Computed values

[r2SCAN meta-GGA] Sn3Ge3Cl16 in P1 (remark: doubtful: it includes the strain energy of another functional's geometry): ΔEf = -0.96 eV/atom
[HSE06 hybrid DFT] chalcopyrite CuAlTe2, Cu-site Pt, 1 in 8: computed width of the largest electronic gap close to EF = 1.588 eV, computed E_LUMO − E_HOMO = 0.000 eV; vs lab value: undoped CuAlTe2 (I-42d): band gap = 2.06 eV
[r2SCAN meta-GGA] CuF3 in P6322, neutral F-site vacancy, 24-atom cell, Cu-rich: defect formation energy = -3.00 eV
[r2SCAN+rVV10] stannite Cu2ZnGeS4 in I-42m, Ge-site Si, 1 in 5: substitution energy = -0.90 eV
[r2SCAN+rVV10] PdN2O6 in P21/c, sheet, 1 layer: VBM depth below vacuum = 7.27 eV
[r2SCAN meta-GGA] Hg2Zn3S2Te3 in Imm2, (100) slab, 8.4 Å film: surface energy γ = 0.20 J/m^2
[LAK] Y2Rh4AlGe3 in P-4m2, Rh-site Au (site 1 of 3), 25% Au: density of electronic states g(E) within roughly 0.4 eV on either side of the Fermi level = 0.587 states/eV per atom
[PET-MAD-S 1.6 (machine-learned potential)] AuAlS2 in P2/c (remark: without LO-TO splitting): highest-frequency Γ mode without LO–TO splitting = 455 cm-1
[r2SCAN meta-GGA] SnSiO4 in Pmmm: me* = 0.29 m0
[AM05] CdHg4Zn3S8 in P3m1, Zn-site Mg (site 3 of 3), 1 in 9 (remark: doubtful: it includes the strain energy of another functional's geometry): substitution energy = -1.33 eV
[BLYP] double perovskite Sr2InReO6, (010) slab, 8.6 Å film: maximum atom-resolved spin moment = 1.348 μ_B
[r2SCAN meta-GGA] Mg5In4Ga in P4/mmm, neutral Mg-site vacancy (site 3 of 3), 40-atom cell, from the pure elements: defect formation energy = 0.58 eV
[r2SCAN+SOC] Zr4AlC2Sb in P-6m2: density of electronic states g(E) within roughly 0.2 eV on either side of the Fermi level = 0.360 states/eV per atom
[r2SCAN meta-GGA] HfSe3, Se-site S (3-fold site) in a sheet, 1 in 48: electron affinity χ = 4.78 eV
[DFT (PBEsol)] LaYRuCu, film with its surfaces parallel to the (110) planes, about 7 Å thick, with Ag for the outermost Cu: average nearest-neighbor distance = 2.874 angstrom, vertical distance between the top and bottom atoms = 5.361 angstrom, first-neighbor distance from a substitutional site to the film's host atoms = 2.984 angstrom
[HSE06 hybrid DFT] MgPt2Si2 in C2/m, (010) slab, 10.3 Å film (remark: doubtful: it includes the strain energy of another functional's geometry): surface energy γ = 2.08 J/m^2
[r2SCAN+rVV10] FrCdI3 in C2/m: mh* (harmonic average over directions) = 0.764 m0
[r2SCAN+D3(BJ)-ATM] Ti3GaC in Cmmm: density of electronic states g(E) within roughly 0.4 eV on either side of the Fermi level = 0.625 states/eV per atom
[r2SCAN meta-GGA] YbSn3, film with its surfaces parallel to the (111) planes, about 11 Å thick, with Ge for the outermost Sn: density of electronic states g(E) within roughly 0.2 eV on either side of the Fermi level = 0.424 states/eV per atom
[r2SCAN meta-GGA] Ba2Ga2Al2Se5S3 in P1: me* = 0.36 m0
[r2SCAN meta-GGA] TaNi2P2, film with its surfaces parallel to the (11-20) planes, about 15 Å thick (on the ordered crystal's own axes), with Ru for the outermost Ni: computed E_gap = 0.00 eV
[r2SCAN meta-GGA] columbite-type SnO2, Sn-site Ca, 1 in 8: substitution energy = 1.97 eV
[HISS] ZrS2 in R-3m: computed lowest direct band-gap energy E_dir = 3.055 eV, mh* (harmonic average over directions) = 0.796 m0
[HSE06 hybrid DFT] Li3Ba2NbN4 in C2/c, (001) slab, 9.6 Å film: surface energy γ = 0.88 J/m^2
[r2SCAN+D3(BJ)-ATM] Ba5Al5Sn in P-6m2 (remark: doubtful): density of electronic states g(E) within roughly 0.4 eV on either side of the Fermi level = 0.369 states/eV per atom
[r2SCAN meta-GGA] Co2Ge in P4/nmm: lattice constant a = 3.532 angstrom, lattice parameter c = 5.893 angstrom, crystallographic density Dx = 8.607 g/cm3, average nearest-neighbor distance = 2.373 angstrom, minimum distance between any two atoms = 2.351 angstrom; vs lab value: Co2Ge (hexagonal, P63/mmc): density = 8.91 g/cm³ (theoretical)
[r2SCAN meta-GGA] NbW5Mo4 in P4/mmm, (101) slab, 12.4 Å film: average nearest-neighbor distance = 2.652 angstrom, z_max − z_min of the slab's atomic positions = 11.41 angstrom, minimum distance between any two atoms = 2.540 angstrom
[vdW-DF3-opt1] Rh2Al3 in P-3m1, (0001) slab, 10.2 Å film: work function φ = 4.61 eV
[HSE06 hybrid DFT] rhombohedral CaUO4: computed E_gap = 3.80 eV
[HSE06 hybrid DFT] Cu2P, (111) film, about 12 Å thick, with Ir for the outermost Cu: density of electronic states g(E) within roughly 0.2 eV on either side of the Fermi level = 0.367 states/eV per atom
[DFT (PBEsol)] MnRuCoSi in F-43m: C12 = 204.2 GPa, C44 = 137.0 GPa, maximum atom-resolved spin moment = 2.887 μ_B, polycrystalline Poisson's ratio ν (Hill average) = 0.313, polycrystalline longitudinal elastic wave velocity vl = 6.829 km s⁻¹, S-wave velocity of the polycrystalline material = 3.560 km s⁻¹
[r2SCAN meta-GGA] PbBPO5 in P3121, neutral native P interstitial, 24-atom cell: total spin moment per cell = 1 μ_B, maximum atom-resolved spin moment = 0.143 μ_B